First-principles data

formula  symmetry  case  method  remark  result  experimental value
(010) monoclinic SrRhBi surface  P21/m  6.8 Å thick layer  optB88-vdW  -  density of states within about 0.2 eV of the Fermi level 0.919 states/eV per atom  -
monoclinic Al3PAs2  Pm  point defect V_As⁰ (site 3 of 4), 48-site supercell  HSE06  -  mean outward shift of the defect site's first shell of neighbours -0.216 Å; largest shift of a host atom 0.375 Å  -
orthorhombic calcium metastannate  Cmcm  -  PBEsol  -  volume 12 Å³/atom  CaSnO3 (Pm-3m): volume = 10.97 Å³/atom (diffraction)
Au5CuBi4  I4  (110) surface, 12.1 Å film  HSE06  -  computed band gap 0.0 eV  -
rhombohedral ZrTiNi2Ge2  R3m  -  EV93  -  computed widest gap near the Fermi level 0.681 eV; computed gap between filled and empty levels 0.681 eV  -
rhombohedral CaMgP2Se6  R3  isolated sheet, 4 ML  LDA  -  ionization energy 6.4 eV  -
Hf4NbN4  I4/m  -  HSE06  doubtful: it includes the strain energy of another functional's geometry  energy of formation -1.6 eV/atom  -
(100) tetragonal LaCoGe3 surface  I4mm  8.6 Å thick layer  r2SCAN  -  density of states within about 0.2 eV of the Fermi level 0.559 states/eV per atom  -
monoclinic FePd3  C2/m  point defect Cd_Pd (site 3 of 3), 1 out of 24  HSE06  -  density of states within about 0.4 eV of the Fermi level 0.325 states/eV per atom; spin polarisation near the Fermi level -41.25 %; net spin moment of the cell 34.74 μB; largest spin moment on one atom 3.842 μB  -
monoclinic Ca2Au3Sn2  C2/m  point defect V_Sn⁰ (13-fold site), 42-site supercell  PBEsol  -  density of states within about 0.4 eV of the Fermi level 0.335 states/eV per atom  -
orthorhombic Mg5AgZn2  Fmmm  -  TM  -  density of states within about 0.4 eV of the Fermi level 0.328 states/eV per atom  -
CrSnO4  I-4m2  neutral Cr interstitial, 30-atom cell, from the pure elements  optB88-vdW  doubtful: it includes the strain energy of another functional's geometry  defect formation energy -1.7 eV  -